Simulation summary

Compound & Space group & System & Theory & Calculated band gap [eV] & measured \\
\hline
monoclinic C$_{10}$H$_6$B$_2$F$_4$N$_4$ & C2/m, no. 12 & external pressure of 6 GPa & HISS & 4.9 & - \\
A15 Ti$_3$Ir & Pm$\bar{3}$n, no. 223 & -1% [001] uniaxial strain & HSEsol & 0.0 & unstrained Ti3Ir (Pm-3n): band gap = 0 eV (a metal, no gap) \\
Sc3HfCo4 & Pmmm & +0.75% biaxial strain in the (001) plane & BEEF-vdW & 0.0 & - \\
tetragonal In$_2$Al$_4$P$_3$Sb$_3$ & P$\bar{4}$m2, no. 115 & - & HSE & 1.1 & - \\
tetragonal Nb$_3$W$_2$ & I4/mmm, no. 139 & - & r2SCAN+SOC & 0.0 & - \\
monoclinic Cu$_2$InAlO$_4$ & P2/m, no. 10 & +1% (100) biaxial strain & r²SCAN & 1.4 & - \\
VSn4Te10 & P-3m1 & -1% uniaxial strain along [11-20] & HISS & 0.0 & - \\
cubic Pb$_3$ZnTe$_4$ & P$\bar{4}$3m, no. 215 & - & HSEsol & 0.2 & - \\